PET-OMat-S (machine-learned potential) predicts that GaY3N4 [P-43m] has a bulk modulus B of 110 GPa. DFT-PBEsol gives wolframite-type scandium tantalate a bulk modulus B of 184 GPa. DFT-PBEsol gives 2H-silicon carbide a bulk modulus B of 223 GPa. When SiC (β, F-43m) is measured, the bulk modulus is 220 GPa. DFT-PBEsol predicts that Cu2CdZnO4 [P4/mmm] has a bulk modulus B of 176 GPa. DFT-PBEsol gives cubic perovskite cesium magnesium fluoride a bulk modulus B of 72 GPa. DFT-PBEsol gives Li2InPTe [P4/mmm] a bulk modulus B of 42 GPa. PET-OMat-S (machine-learned potential) gives GeHf2N4 [Pm] a bulk modulus B of 121 GPa. DFT (r2SCAN) gives manganese(II) selenide [Fm-3m] (remark: not the ground state) a bulk modulus B of 71 GPa. DFT (r2SCAN) predicts that ordered In0.5Ga0.5P [R3m] (at the lattice parameters of InGaAs2) has a bulk modulus B of 44 GPa. MACE-MPA-0 (machine-learned potential) gives Hf3Co3Ge2Si [P-6] a bulk modulus B of 174 GPa. PET-OMat-S (machine-learned potential) predicts that Hf5CN4 [R-3m] has a bulk modulus B of 249 GPa. MACE-MPA-0 (machine-learned potential) gives MgCd2Zn2O5 [C2/m] a bulk modulus B of 142 GPa. MACE-MPA-0+D3(BJ) (machine-learned potential) gives yttrium orthoaluminate [R-3] a bulk modulus B of 178 GPa. As measured, YAlO3 (Pnma) has a bulk modulus of 204 GPa (room-temperature measured value quoted from Poirier). DFT (r2SCAN) predicts that ScAs [Fm-3m] (on the lattice of ScP) has a bulk modulus B of 127 GPa. DFT-PBEsol gives indium(III) nitride a bulk modulus B of 135 GPa. As measured, it has a bulk modulus of 125 GPa (wurtzite, X-ray diffraction). SevenNet-0+D3(BJ) (machine-learned potential) predicts that CuGaS2 [Ama2] has a bulk modulus B of 73 GPa. When CuGaS2 (chalcopyrite, I-42d) is measured, the bulk modulus is 96 GPa.